Relaxed structures from a DFT study of Cr on Ge's site in GeTe (R3m)

They can include metastable forms and reference structures, such as a clean host or a free molecule. Learned potentials proposed many of the starting structures, and made any amorphous part.

A periodic cell (CrGe49Te50, net moment 4 μB), relaxed in r2SCAN+rVV10:
100
Lattice="10.4285 -6.0209 -7.205 0 12.0418 -7.205 10.4285 6.0209 7.205" pbc="T T T"
Ge 10.433 3.62 -10.867
Ge 8.365 7.219 -10.863
Ge 12.501 7.22 -10.862
Te 10.435 -1.211 -9.373
Te 8.355 2.408 -9.38
Te 12.513 2.411 -9.382
Te 6.266 6.02 -9.383
Te 10.434 6.02 -9.378
Te 14.597 6.014 -9.384
Te 4.183 9.633 -9.389
Te 8.353 9.623 -9.386
Te 12.511 9.623 -9.386
Te 16.688 9.631 -9.389
Ge 8.369 -2.384 -7.205
Ge 12.496 -2.383 -7.205
Ge 10.435 1.207 -7.239
Ge 8.347 4.827 -7.231
Ge 12.526 4.827 -7.231
Ge 6.25 8.427 -7.244
Ge 10.434 8.423 -7.242
Ge 14.619 8.428 -7.247
Te 2.009 10.897 -5.877
Te 18.873 10.897 -5.885
Te 10.434 -3.609 -5.789
Te 8.345 0.016 -5.768
Te 12.525 0.016 -5.766
Te 6.238 3.609 -5.751
Te 10.436 3.614 -5.774
Te 4.158 7.243 -5.776
Te 8.34 7.221 -5.777
Te 12.531 7.222 -5.78
Te 16.712 7.243 -5.775
Te 6.253 10.832 -5.781
Te 10.434 10.832 -5.773
Te 14.62 10.836 -5.782
Te 14.628 3.611 -5.748
Ge 10.433 -1.24 -3.689
Ge 4.171 9.632 -3.653
Ge 10.433 13.236 -3.659
Ge 6.271 -1.21 -3.644
Ge 14.598 -1.212 -3.639
Ge 4.216 2.438 -3.631
Ge 8.361 2.423 -3.615
Ge 12.51 2.421 -3.611
Ge 16.662 2.436 -3.631
Ge 2.08 6.019 -3.631
Ge 6.261 6.038 -3.626
Ge 10.434 6.042 -3.629
Ge 14.608 6.036 -3.626
Ge 18.788 6.019 -3.628
Ge 8.341 9.648 -3.63
Ge 12.526 9.648 -3.633
Ge 16.694 9.632 -3.648
Ge 6.248 13.239 -3.639
Ge 14.616 13.241 -3.639
Te 6.263 1.21 -2.174
Te 10.434 1.206 -2.161
Te 14.61 1.208 -2.171
Te 4.179 4.819 -2.168
Te 8.347 4.838 -2.162
Te 12.523 4.837 -2.163
Te 16.691 4.819 -2.167
Te 6.248 8.444 -2.169
Te 10.435 8.449 -2.171
Te 14.621 8.443 -2.168
Te 8.35 12.042 -2.177
Te 12.518 12.042 -2.178
Te 10.433 15.679 -2.18
Te 2.006 1.133 -2.121
Te 18.852 1.14 -2.129
Ge 10.434 3.587 -0.05
Ge 4.172 -0.005 -0.029
Ge 8.349 -0.007 -0.037
Ge 12.519 -0.008 -0.038
Ge 16.705 -0.003 -0.032
Ge 6.252 3.608 -0.031
Ge 14.614 3.607 -0.032
Ge 4.191 7.237 -0.023
Ge 8.354 7.234 -0.032
Ge 12.508 7.23 -0.03
Ge 16.676 7.234 -0.022
Ge 6.276 10.846 -0.026
Ge 14.588 10.846 -0.027
Ge 10.435 10.854 -0.032
Ge 8.354 14.475 -0.036
Ge 12.515 14.475 -0.033
Te 4.171 2.409 1.436
Te 8.351 2.402 1.425
Te 12.518 2.402 1.424
Te 16.695 2.408 1.434
Te 6.276 6.018 1.433
Te 10.431 6.013 1.42
Te 14.591 6.017 1.432
Te 8.358 9.642 1.434
Te 12.511 9.638 1.434
Te 10.434 13.253 1.429
Ge 8.346 4.796 3.54
Ge 12.519 4.793 3.539
Ge 10.431 8.416 3.558
Cr 10.436 6.049 6.914

A periodic cell (CrGe49Te50, charge -1, net moment 5 μB), relaxed in r2SCAN+rVV10:
100
Lattice="10.4285 -6.0209 -7.205 0 12.0418 -7.205 10.4285 6.0209 7.205" pbc="T T T"
Ge 10.426 3.623 -10.856
Ge 8.355 7.216 -10.858
Ge 12.496 7.213 -10.856
Te 10.424 -1.217 -9.371
Te 8.346 2.414 -9.381
Te 12.506 2.409 -9.378
Te 6.265 6.015 -9.383
Te 10.424 6.018 -9.375
Te 14.59 6.017 -9.381
Te 4.169 9.631 -9.375
Te 8.346 9.626 -9.38
Te 12.506 9.623 -9.377
Te 16.681 9.63 -9.37
Ge 8.369 -2.398 -7.2
Ge 12.486 -2.395 -7.2
Ge 10.423 1.203 -7.232
Ge 8.336 4.815 -7.228
Ge 12.518 4.814 -7.227
Ge 6.252 8.424 -7.23
Ge 10.422 8.432 -7.23
Ge 14.6 8.426 -7.229
Ge 2.099 8.462 -7.201
Ge 18.758 8.468 -7.204
Ge 4.161 12.015 -7.2
Ge 16.701 12.019 -7.204
Te 10.43 -3.643 -5.794
Te 8.333 0.009 -5.761
Te 12.514 0.007 -5.762
Te 6.245 3.609 -5.752
Te 10.426 3.605 -5.769
Te 4.172 7.216 -5.758
Te 8.337 7.217 -5.767
Te 12.513 7.221 -5.766
Te 16.682 7.225 -5.761
Te 6.261 10.827 -5.766
Te 10.429 10.84 -5.752
Te 14.598 10.828 -5.767
Te 2.055 10.861 -5.803
Te 18.81 10.866 -5.807
Te 14.607 3.609 -5.749
Ge 10.426 -1.242 -3.681
Ge 4.138 9.652 -3.679
Ge 16.715 9.651 -3.686
Ge 6.256 -1.209 -3.623
Ge 14.593 -1.209 -3.621
Ge 4.176 2.415 -3.634
Ge 8.342 2.411 -3.607
Ge 12.51 2.41 -3.607
Ge 16.687 2.406 -3.626
Ge 2.075 6.019 -3.618
Ge 6.248 6.034 -3.609
Ge 10.425 6.026 -3.612
Ge 14.607 6.035 -3.613
Ge 18.77 6.019 -3.62
Ge 8.331 9.64 -3.61
Ge 12.521 9.641 -3.611
Ge 6.247 13.246 -3.621
Ge 14.604 13.246 -3.623
Ge 10.427 13.252 -3.631
Te 6.251 1.201 -2.161
Te 10.425 1.192 -2.156
Te 14.602 1.202 -2.162
Te 4.169 4.81 -2.163
Te 8.338 4.819 -2.152
Te 12.518 4.821 -2.153
Te 16.684 4.805 -2.161
Te 6.242 8.432 -2.159
Te 10.429 8.431 -2.154
Te 14.613 8.436 -2.17
Te 8.346 12.043 -2.162
Te 12.509 12.042 -2.162
Te 2.03 1.167 -2.141
Te 18.824 1.168 -2.137
Te 10.427 15.713 -2.135
Ge 8.351 0 -0.029
Ge 12.507 0.002 -0.032
Ge 6.246 3.606 -0.018
Ge 10.422 3.594 -0.047
Ge 14.604 3.602 -0.02
Ge 4.18 7.231 -0.025
Ge 8.331 7.231 -0.037
Ge 12.52 7.234 -0.04
Ge 16.667 7.23 -0.029
Ge 6.256 10.834 -0.027
Ge 14.593 10.828 -0.031
Ge 10.422 10.853 -0.019
Te 8.342 2.401 1.44
Te 12.507 2.404 1.439
Te 16.69 2.403 1.446
Te 6.257 6.017 1.445
Te 10.431 6.014 1.421
Te 14.593 6.013 1.443
Te 8.339 9.632 1.442
Te 12.509 9.633 1.439
Te 10.426 13.254 1.445
Te 4.164 2.402 1.45
Ge 8.342 4.819 3.566
Ge 12.508 4.819 3.563
Ge 10.427 8.418 3.557
Cr 10.456 6.037 6.929

A periodic cell (CrGe49Te50, charge +1, net moment 3 μB), relaxed in r2SCAN+rVV10 with forces of up to 0.14 eV/Å left:
100
Lattice="10.4285 -6.0209 -7.205 0 12.0418 -7.205 10.4285 6.0209 7.205" pbc="T T T"
Ge 10.434 3.624 -10.883
Ge 8.356 7.219 -10.875
Ge 12.512 7.218 -10.876
Te 10.435 -1.193 -9.413
Te 8.352 2.418 -9.402
Te 12.517 2.417 -9.405
Te 6.265 6.021 -9.399
Te 10.434 6.024 -9.389
Te 14.604 6.022 -9.4
Te 4.18 9.633 -9.408
Te 8.349 9.631 -9.4
Te 12.521 9.631 -9.4
Te 16.687 9.63 -9.409
Ge 10.434 1.193 -7.268
Ge 8.351 4.817 -7.256
Ge 12.519 4.815 -7.256
Ge 6.255 8.437 -7.272
Ge 10.433 8.413 -7.257
Ge 14.614 8.436 -7.269
Te 10.44 -3.74 -5.931
Te 1.993 10.898 -5.925
Te 18.892 10.898 -5.929
Te 8.354 -0.021 -5.799
Te 12.517 -0.016 -5.801
Te 6.239 3.606 -5.774
Te 10.435 3.61 -5.797
Te 14.633 3.605 -5.776
Te 4.165 7.245 -5.805
Te 8.343 7.229 -5.8
Te 12.524 7.227 -5.801
Te 16.707 7.244 -5.807
Te 6.244 10.844 -5.8
Te 14.63 10.844 -5.799
Te 10.435 10.868 -5.767
Ge 6.269 -1.213 -3.663
Ge 10.436 -1.202 -3.659
Ge 14.599 -1.213 -3.665
Ge 4.23 2.441 -3.663
Ge 8.352 2.412 -3.65
Ge 12.517 2.412 -3.651
Ge 16.643 2.443 -3.664
Ge 2.084 6.032 -3.669
Ge 6.263 6.03 -3.654
Ge 10.432 6.027 -3.663
Ge 14.609 6.031 -3.654
Ge 18.787 6.035 -3.667
Ge 4.179 9.637 -3.664
Ge 8.342 9.626 -3.656
Ge 12.527 9.626 -3.651
Ge 16.694 9.639 -3.664
Ge 6.25 13.243 -3.668
Ge 10.435 13.16 -3.673
Ge 14.62 13.244 -3.664
Te 2.017 1.161 -2.151
Te 6.263 1.21 -2.198
Te 10.435 1.189 -2.197
Te 14.611 1.211 -2.201
Te 4.178 4.823 -2.204
Te 8.343 4.822 -2.199
Te 12.522 4.824 -2.203
Te 16.692 4.822 -2.202
Te 6.25 8.44 -2.195
Te 10.433 8.435 -2.199
Te 14.625 8.441 -2.196
Te 8.349 12.034 -2.205
Te 12.519 12.036 -2.202
Te 18.864 1.157 -2.15
Te 10.442 15.753 -2.142
Ge 4.178 -0.001 -0.064
Ge 16.698 -0.003 -0.066
Ge 2.091 3.61 -0.064
Ge 6.254 3.611 -0.057
Ge 10.433 3.614 -0.052
Ge 14.612 3.613 -0.059
Ge 18.78 3.606 -0.064
Ge 8.35 7.228 -0.053
Ge 12.518 7.229 -0.054
Ge 10.435 10.854 -0.062
Ge 8.357 14.454 -0.07
Ge 12.517 14.454 -0.067
Ge 8.339 0.011 -0.04
Ge 12.532 0.01 -0.04
Ge 4.182 7.218 -0.046
Ge 16.687 7.217 -0.042
Ge 6.275 10.845 -0.049
Ge 14.595 10.847 -0.047
Te 4.175 2.407 1.407
Te 8.346 2.424 1.413
Te 12.522 2.425 1.412
Te 16.692 2.407 1.405
Te 6.271 6.02 1.411
Te 10.434 6.024 1.401
Te 14.595 6.02 1.413
Te 8.363 9.638 1.409
Te 12.506 9.637 1.409
Te 10.436 13.251 1.403
Ge 8.345 4.81 3.54
Ge 12.529 4.813 3.536
Ge 10.437 8.439 3.533
Cr 10.455 6.018 6.853

A periodic cell (CrGe24Te25, charge +1, net moment 3 μB), relaxed in HSE06:
50
Lattice="0 0 -10.8076 10.4285 6.0209 -3.6025 0 -12.0418 -3.6025" pbc="T T T"
Ge 8.321 -4.856 -14.432
Ge 10.384 -1.195 -14.421
Te 0.029 -9.759 -13.114
Te 8.464 4.881 -13.05
Te 2.098 -6.06 -12.959
Te 6.294 1.22 -12.962
Te 6.264 -6.028 -12.931
Te 4.205 -2.419 -12.921
Te 8.35 -2.412 -12.925
Ge 6.145 -3.579 -10.865
Ge 4.147 -0.007 -10.857
Ge 4.136 -7.266 -10.829
Ge 2.049 -3.618 -10.845
Ge 10.394 -3.635 -10.839
Ge 8.3 -0.011 -10.847
Ge 6.246 3.599 -10.821
Ge 10.386 3.604 -10.83
Te 1.991 -1.124 -9.513
Te 6.237 -1.182 -9.354
Te 2.1 -8.441 -9.309
Te 8.425 -4.866 -9.286
Te 0.013 -4.828 -9.347
Te 4.172 -4.794 -9.337
Te 4.2 2.423 -9.331
Te 8.344 2.413 -9.326
Ge 10.409 1.086 -7.263
Ge 8.318 4.796 -7.259
Ge 2.071 -6.02 -7.218
Ge 6.254 -6.029 -7.244
Ge 4.161 -2.464 -7.219
Ge 8.327 -2.449 -7.244
Ge 2.07 1.192 -7.218
Ge 6.211 1.189 -7.224
Te 4.208 -7.21 -5.758
Te 0.011 -7.196 -5.718
Te 2.088 -3.607 -5.723
Te 6.259 -3.603 -5.745
Te 0.008 -0.003 -5.715
Te 4.17 0.01 -5.712
Te 8.372 -0.022 -5.735
Te 6.246 3.605 -5.716
Cr 10.423 6.017 -3.916
Ge 2.071 -8.456 -3.654
Ge 4.221 2.429 -3.699
Ge 4.141 -4.854 -3.644
Ge 2.054 -1.231 -3.636
Ge 6.251 -1.224 -3.617
Ge 8.338 2.401 -3.643
Te 0.004 -2.317 -2.079
Te 2.014 1.155 -2.121

A periodic cell (CrGe24Te25, net moment 4 μB), relaxed in HSE06:
50
Lattice="0 0 -10.8076 10.4285 6.0209 -3.6025 0 -12.0418 -3.6025" pbc="T T T"
Ge 8.313 -4.855 -14.479
Ge 10.388 -1.221 -14.474
Te 0.036 -9.626 -13.003
Te 2.112 -6.016 -12.958
Te 6.263 -6.018 -12.952
Te 8.354 -2.414 -12.963
Te 6.294 1.225 -12.968
Te 8.478 4.89 -13.047
Te 4.197 -2.398 -12.945
Ge 8.329 -0.016 -10.863
Ge 10.383 3.597 -10.877
Ge 4.138 -7.274 -10.845
Ge 2.08 -3.607 -10.832
Ge 6.213 -3.613 -10.848
Ge 10.4 -3.633 -10.849
Ge 4.163 -0.04 -10.839
Ge 6.245 3.6 -10.838
Te 2.104 -1.177 -9.408
Te 6.279 -1.188 -9.355
Te 2.094 -8.437 -9.329
Te 0.031 -4.812 -9.348
Te 4.188 -4.808 -9.341
Te 8.378 -4.835 -9.339
Te 4.201 2.425 -9.336
Te 8.353 2.407 -9.349
Ge 4.142 -2.445 -7.268
Ge 8.336 4.808 -7.271
Ge 2.076 -6.033 -7.245
Ge 6.263 -6.021 -7.236
Ge 8.35 -2.423 -7.23
Ge 2.062 1.188 -7.243
Ge 6.203 1.196 -7.242
Ge 10.413 1.163 -7.248
Te 4.209 -7.211 -5.763
Te 2.088 -3.603 -5.759
Te 0.024 -7.214 -5.743
Te 6.279 -3.591 -5.747
Te 0.004 -0.004 -5.747
Te 4.171 0.005 -5.73
Te 8.365 0.004 -5.738
Te 6.251 3.608 -5.72
Ge 4.152 -4.827 -3.659
Ge 4.228 2.436 -3.703
Ge 2.049 -8.421 -3.634
Ge 2.058 -1.225 -3.646
Ge 6.245 -1.211 -3.645
Ge 8.348 2.407 -3.635
Te 0.006 -2.378 -2.138
Te 1.996 1.148 -2.087
Cr 0.039 0.023 -0.241

A periodic cell (CrGe24Te25, charge -1, net moment 5 μB), relaxed in HSE06:
50
Lattice="0 0 -10.8076 10.4285 6.0209 -3.6025 0 -12.0418 -3.6025" pbc="T T T"
Ge 8.307 -4.862 -14.495
Ge 10.4 -1.234 -14.504
Te 0.036 -9.606 -12.961
Te 2.116 -6.006 -12.955
Te 6.264 -6.015 -12.953
Te 4.191 -2.4 -12.951
Te 8.357 -2.42 -12.98
Te 6.266 1.206 -12.958
Te 8.386 4.838 -12.997
Ge 4.157 -7.267 -10.855
Ge 10.411 -3.626 -10.867
Ge 8.34 -0.011 -10.861
Ge 6.258 3.608 -10.869
Ge 10.372 3.597 -10.893
Ge 2.083 -3.601 -10.818
Ge 6.258 -3.63 -10.842
Ge 4.16 -0.045 -10.826
Te 2.127 -1.192 -9.36
Te 6.292 -1.191 -9.352
Te 4.189 2.418 -9.351
Te 2.098 -8.425 -9.349
Te 0.022 -4.809 -9.348
Te 4.198 -4.822 -9.348
Te 8.397 -4.819 -9.34
Te 8.355 2.408 -9.348
Ge 2.06 -6.022 -7.256
Ge 4.137 -2.427 -7.301
Ge 2.067 1.192 -7.258
Ge 6.218 1.208 -7.251
Ge 8.348 4.816 -7.256
Ge 6.245 -6.057 -7.21
Ge 8.357 -2.427 -7.217
Ge 10.419 1.209 -7.241
Te 4.179 -7.225 -5.753
Te 2.085 -3.595 -5.777
Te 0.007 -0.001 -5.766
Te 0.018 -7.215 -5.748
Te 6.279 -3.602 -5.744
Te 4.183 0.003 -5.75
Te 8.357 0.018 -5.746
Te 6.274 3.621 -5.733
Ge 4.161 -4.819 -3.658
Ge 2.07 -1.218 -3.664
Ge 6.244 -1.23 -3.655
Ge 4.164 2.398 -3.676
Ge 2.044 -8.425 -3.622
Ge 8.309 2.409 -3.611
Te 0.027 -2.362 -2.133
Te 2.034 1.169 -2.135
Cr 0.045 0.023 -0.162

A periodic cell (CrGe24Te25, charge +4), relaxed in HSE06:
50
Lattice="0 0 -10.8076 10.4285 6.0209 -3.6025 0 -12.0418 -3.6025" pbc="T T T"
Te 8.566 -7.087 -16.752
Ge 4.142 -4.893 -14.387
Ge 8.403 -4.842 -14.409
Ge 6.262 -1.238 -14.412
Ge 10.419 -1.165 -14.421
Te 0.057 -9.845 -13.256
Te 6.347 -6.053 -12.956
Te 6.313 1.23 -12.993
Te 2.11 -6.06 -12.917
Te 4.236 -2.434 -12.916
Te 8.395 -2.394 -12.938
Ge 2.025 -3.646 -10.89
Ge 6.09 -3.606 -10.863
Ge 4.127 -0.002 -10.854
Ge 4.128 -7.237 -10.807
Ge 10.379 -3.632 -10.772
Ge 8.245 -0.024 -10.82
Ge 6.197 3.554 -10.814
Ge 10.413 3.655 -10.817
Te 1.894 -1.077 -9.645
Te 0.041 -4.807 -9.364
Te 4.149 -4.796 -9.366
Te 2.099 -8.472 -9.344
Te 6.245 -8.432 -9.314
Te 6.226 -1.178 -9.343
Te 4.199 2.396 -9.338
Te 8.377 2.46 -9.346
Te 8.47 -4.868 -9.199
Ge 6.286 -6.02 -7.264
Ge 8.332 -2.449 -7.282
Ge 2.054 1.185 -7.253
Ge 2.037 -6.011 -7.231
Ge 4.199 -2.42 -7.235
Ge 10.403 1.102 -7.237
Ge 6.245 1.185 -7.229
Ge 8.278 4.774 -7.169
Te 4.226 -7.184 -5.799
Te 2.113 -3.571 -5.772
Te 6.294 -3.577 -5.802
Te 4.174 0.028 -5.766
Te 8.379 -0.031 -5.772
Te 2.007 -10.881 -5.672
Te -0.001 -7.152 -5.742
Te 0.054 0.015 -5.7
Cr 0.008 -12.031 -3.956
Ge 4.178 2.409 -3.676
Ge 8.357 2.431 -3.67
Ge 2.132 -8.445 -3.645
Ge 2.053 -1.215 -3.6
Te 0.011 -2.281 -2.005

A periodic cell (CrGe24Te25, charge +2), relaxed in HSE06:
50
Lattice="0 0 -10.8076 10.4285 6.0209 -3.6025 0 -12.0418 -3.6025" pbc="T T T"
Te 8.523 -7.101 -16.738
Ge 8.331 -4.845 -14.432
Ge 10.399 -1.203 -14.398
Te 0.037 -9.854 -13.224
Te 6.3 1.242 -12.966
Te 2.105 -6.054 -12.938
Te 6.302 -6.036 -12.919
Te 4.218 -2.417 -12.943
Te 8.362 -2.416 -12.905
Ge 6.141 -3.59 -10.898
Ge 4.138 -0.014 -10.858
Ge 4.13 -7.256 -10.819
Ge 2.016 -3.658 -10.847
Ge 10.378 -3.629 -10.811
Ge 8.291 -0.003 -10.824
Ge 6.248 3.595 -10.849
Ge 10.404 3.62 -10.824
Te 1.915 -1.099 -9.614
Te 4.163 -4.797 -9.37
Te 4.202 2.412 -9.384
Te 2.094 -8.456 -9.319
Te 0.011 -4.827 -9.328
Te 6.239 -1.184 -9.34
Te 8.356 2.441 -9.314
Te 8.46 -4.872 -9.21
Ge 6.254 -6.028 -7.256
Ge 10.392 1.079 -7.294
Ge 2.066 -6.02 -7.225
Ge 4.161 -2.451 -7.188
Ge 8.293 -2.46 -7.238
Ge 2.025 1.166 -7.211
Ge 6.207 1.171 -7.214
Ge 8.322 4.8 -7.195
Te 4.218 -7.201 -5.765
Te 8.36 -0.026 -5.768
Te 1.994 -10.884 -5.682
Te 0.01 -7.181 -5.738
Te 2.09 -3.606 -5.711
Te 6.262 -3.6 -5.728
Te 0.004 -0.002 -5.697
Te 4.159 0.003 -5.709
Te 6.261 3.603 -5.696
Ge 2.086 -8.458 -3.659
Ge 4.202 2.421 -3.66
Ge 4.147 -4.857 -3.616
Ge 2.043 -1.214 -3.623
Ge 6.256 -1.212 -3.612
Ge 8.342 2.421 -3.649
Te 0.039 -2.285 -2.015
Cr 0.005 -0.024 -0.352

A periodic cell (CrGe24Te25, charge -2), relaxed in HSE06 with forces of up to 0.11 eV/Å left:
50
Lattice="0 0 -10.8076 10.4285 6.0209 -3.6025 0 -12.0418 -3.6025" pbc="T T T"
Ge 8.349 -4.874 -14.485
Ge 10.409 -1.204 -14.464
Te 0.028 -9.75 -13.082
Te 8.424 4.86 -13.081
Te 2.081 -5.99 -12.977
Te 6.262 -6.021 -12.975
Te 8.351 -2.426 -12.97
Te 6.262 1.217 -12.962
Te 4.238 -2.427 -12.927
Ge 4.16 -7.254 -10.864
Ge 4.178 -0.042 -10.863
Ge 8.316 -0.015 -10.879
Ge 6.247 3.606 -10.867
Ge 10.384 3.638 -10.88
Ge 8.278 -7.26 -10.836
Ge 6.333 -3.71 -10.785
Ge 2.081 -3.565 -10.845
Te 1.999 -1.125 -9.476
Te 0.017 -4.817 -9.38
Te 4.186 -4.801 -9.369
Te 6.284 -1.229 -9.375
Te 4.192 2.42 -9.37
Te 8.346 2.409 -9.37
Te 2.106 -8.437 -9.342
Te 8.551 -4.932 -9.231
Ge 6.284 -6.04 -7.278
Ge 4.164 -2.431 -7.26
Ge 2.072 1.192 -7.251
Ge 6.229 1.202 -7.263
Ge 4.091 -9.679 -7.21
Ge 0.007 -9.618 -7.24
Ge 2.087 -6.02 -7.236
Ge 8.385 -2.436 -7.243
Ge 10.387 1.309 -7.182
Te 4.187 -7.229 -5.753
Te 2.078 -3.603 -5.764
Te 6.268 -3.601 -5.779
Te 8.366 0.003 -5.762
Te 0.018 -7.173 -5.734
Te 0.014 0.002 -5.725
Te 4.179 0.017 -5.741
Te 6.223 3.589 -5.707
Ge 2.056 -8.403 -3.661
Ge 4.147 -4.832 -3.674
Ge 8.34 2.436 -3.673
Cr 10.403 6.001 -3.742
Ge 2.115 -1.214 -3.637
Ge 6.263 -1.212 -3.631
Te 1.941 1.116 -2.064
Te 0.008 -2.197 -2.045

A periodic cell (CrGe24Te25, charge -2, net moment 6 μB), relaxed in HSE06:
50
Lattice="0 0 -10.8076 10.4285 6.0209 -3.6025 0 -12.0418 -3.6025" pbc="T T T"
Ge 8.335 -4.851 -14.51
Ge 10.402 -1.244 -14.514
Te 2.099 -5.988 -12.969
Te 6.281 -6.012 -12.963
Te 8.356 -2.415 -12.982
Te 6.252 1.211 -12.954
Te 8.345 4.815 -12.968
Te 0.028 -9.615 -12.948
Te 4.207 -2.411 -12.941
Ge 4.161 -7.26 -10.876
Ge 8.324 -0.006 -10.879
Ge 6.276 3.62 -10.899
Ge 10.398 3.616 -10.908
Ge 6.288 -3.68 -10.837
Ge 2.07 -3.58 -10.831
Ge 10.413 -3.62 -10.849
Ge 4.173 -0.055 -10.829
Te 2.104 -8.425 -9.361
Te 0.019 -4.801 -9.359
Te 4.2 -4.824 -9.364
Te 6.295 -1.215 -9.367
Te 4.178 2.409 -9.367
Te 8.366 2.419 -9.361
Te 8.449 -4.847 -9.274
Te 2.117 -1.192 -9.348
Ge 2.079 -6.028 -7.253
Ge 4.127 -2.417 -7.308
Ge 2.079 1.196 -7.26
Ge 6.224 1.207 -7.273
Ge 6.244 -6.045 -7.23
Ge 8.365 -2.442 -7.227
Ge 10.39 1.26 -7.234
Ge 8.321 4.801 -7.238
Te 2.089 -3.603 -5.777
Te 6.283 -3.608 -5.756
Te 0.017 0.005 -5.768
Te 4.187 0.008 -5.759
Te 8.353 0.025 -5.76
Te 0.018 -7.2 -5.739
Te 4.178 -7.238 -5.749
Te 6.262 3.612 -5.734
Ge 4.161 -4.835 -3.673
Ge 4.114 2.372 -3.651
Ge 2.042 -8.405 -3.624
Ge 2.076 -1.222 -3.644
Ge 6.253 -1.212 -3.65
Ge 8.317 2.404 -3.627
Te 0.03 -2.31 -2.072
Te 2.004 1.153 -2.105
Cr 0.018 0.009 -0.132

A periodic cell (CrGe24Te25, charge +4, net moment 2 μB), relaxed in HSE06:
50
Lattice="0 0 -10.8076 10.4285 6.0209 -3.6025 0 -12.0418 -3.6025" pbc="T T T"
Ge 8.372 -4.832 -14.415
Ge 10.413 -1.17 -14.437
Te 0.022 -9.736 -13.132
Te 8.487 4.9 -13.076
Te 2.125 -6.071 -12.954
Te 8.378 -2.376 -12.965
Te 6.313 1.242 -12.999
Te 6.324 -6.031 -12.946
Te 4.223 -2.441 -12.938
Ge 2.058 -3.619 -10.867
Ge 4.129 -0.017 -10.85
Ge 4.153 -7.244 -10.822
Ge 6.13 -3.598 -10.848
Ge 10.352 -3.634 -10.81
Ge 8.271 0 -10.819
Ge 6.234 3.595 -10.832
Te 2.01 -1.142 -9.526
Te 2.109 -8.434 -9.363
Te 0.052 -4.801 -9.374
Te 4.18 -4.81 -9.354
Te 6.234 -1.153 -9.352
Te 4.197 2.417 -9.395
Te 8.409 -4.844 -9.263
Te 8.367 2.465 -9.343
Ge 6.281 -6.015 -7.265
Ge 8.328 -2.434 -7.265
Ge 2.048 -6.031 -7.221
Ge 0.002 -2.382 -7.212
Ge 4.198 -2.443 -7.235
Ge 10.385 1.086 -7.241
Ge 2.067 1.187 -7.223
Ge 6.24 1.191 -7.218
Ge 8.293 4.784 -7.215
Te 4.232 -7.197 -5.796
Te 2.132 -3.603 -5.765
Te 6.3 -3.579 -5.774
Te 4.184 0.017 -5.761
Te 8.359 -0.001 -5.752
Te -0.001 -7.17 -5.735
Te 0.05 0.024 -5.712
Te 6.272 3.617 -5.698
Ge 4.184 2.414 -3.682
Ge 8.36 2.424 -3.662
Ge 2.06 -8.463 -3.643
Ge 4.145 -4.885 -3.612
Ge 2.03 -1.262 -3.608
Ge 6.236 -1.235 -3.614
Te 0.012 -2.345 -2.062
Te 2.004 1.155 -2.129
Cr 0.002 -0.003 -0.324

A periodic cell (CrGe24Te25, charge +2, net moment 2 μB), relaxed in HSE06:
50
Lattice="0 0 -10.8076 10.4285 6.0209 -3.6025 0 -12.0418 -3.6025" pbc="T T T"
Ge 8.337 -4.841 -14.427
Ge 10.403 -1.176 -14.429
Te 0.033 -9.751 -13.118
Te 8.482 4.894 -13.071
Te 6.309 1.242 -12.978
Te 2.104 -6.06 -12.949
Te 6.286 -6.022 -12.924
Te 4.217 -2.418 -12.935
Te 8.364 -2.392 -12.938
Ge 2.058 -3.61 -10.865
Ge 6.144 -3.589 -10.869
Ge 4.141 -0.009 -10.857
Ge 4.145 -7.251 -10.845
Ge 10.387 -3.627 -10.838
Ge 8.287 -0.013 -10.828
Ge 6.235 3.597 -10.816
Ge 10.407 3.616 -10.824
Te 2.004 -1.124 -9.516
Te 0.042 -4.809 -9.362
Te 4.178 -4.798 -9.354
Te 2.1 -8.429 -9.343
Te 8.426 -4.846 -9.281
Te 6.235 -1.174 -9.346
Te 4.2 2.42 -9.35
Te 8.359 2.43 -9.321
Ge 6.267 -6.015 -7.262
Ge 8.335 -2.44 -7.262
Ge 10.395 1.093 -7.262
Ge 2.072 -6.027 -7.225
Ge 4.187 -2.45 -7.224
Ge 2.072 1.192 -7.244
Ge 6.226 1.188 -7.242
Ge 8.313 4.797 -7.248
Te 4.233 -7.204 -5.773
Te 6.289 -3.587 -5.759
Te 8.365 -0.008 -5.751
Te 0.018 -7.186 -5.729
Te 2.114 -3.609 -5.733
Te 0.029 0.013 -5.724
Te 4.183 0.005 -5.739
Te 6.267 3.614 -5.728
Ge 2.067 -8.458 -3.651
Ge 4.214 2.429 -3.691
Ge 8.356 2.408 -3.66
Ge 4.135 -4.865 -3.623
Ge 2.053 -1.236 -3.635
Ge 6.249 -1.219 -3.622
Te 0.018 -2.328 -2.08
Te 2.027 1.167 -2.131
Cr 0.005 -0.002 -0.326

A periodic cell (CrGe24Te25, charge -2, net moment 4 μB), relaxed in HSE06:
50
Lattice="0 0 -10.8076 10.4285 6.0209 -3.6025 0 -12.0418 -3.6025" pbc="T T T"
Ge 10.427 -1.2 -14.56
Ge 8.302 -4.839 -14.489
Te 6.256 1.192 -12.96
Te 8.381 4.837 -12.991
Te 0.014 -9.602 -12.945
Te 2.085 -6.008 -12.914
Te 6.243 -6.018 -12.949
Te 4.166 -2.421 -12.919
Te 8.328 -2.429 -12.936
Ge 4.159 -7.243 -10.856
Ge 2.123 -3.596 -10.857
Ge 6.283 -3.599 -10.896
Ge 10.412 -3.603 -10.869
Ge 8.384 -0.01 -10.905
Ge 6.261 3.613 -10.871
Ge 10.388 3.585 -10.883
Ge 4.168 -0.062 -10.81
Te 2.081 -8.421 -9.348
Te 0.006 -4.829 -9.315
Te 4.163 -4.834 -9.309
Te 8.377 -4.819 -9.343
Te 2.126 -1.212 -9.346
Te 6.277 -1.214 -9.321
Te 10.415 -1.211 -9.309
Te 4.183 2.413 -9.346
Te 8.343 2.393 -9.349
Ge 2.085 -5.99 -7.305
Ge 4.174 -2.426 -7.341
Ge 8.389 -2.393 -7.268
Ge 2.08 1.199 -7.254
Ge 8.353 4.821 -7.266
Ge 6.241 -6.038 -7.201
Ge 6.235 1.197 -7.25
Te 4.161 -7.224 -5.752
Te 0 -0.001 -5.767
Te 2.07 -3.619 -5.741
Te 6.249 -3.611 -5.705
Te 4.181 -0.01 -5.748
Te 8.331 -0.002 -5.715
Te 6.269 3.618 -5.731
Ge 0.022 -4.817 -3.678
Ge 4.194 -4.784 -3.713
Ge 2.084 -1.226 -3.661
Ge 6.282 -1.235 -3.688
Ge 4.168 2.405 -3.685
Ge 2.034 -8.406 -3.604
Ge 8.32 2.397 -3.597
Te 0.019 -2.381 -2.141
Te 2.029 1.17 -2.134
Cr 0.051 0.026 -0.161
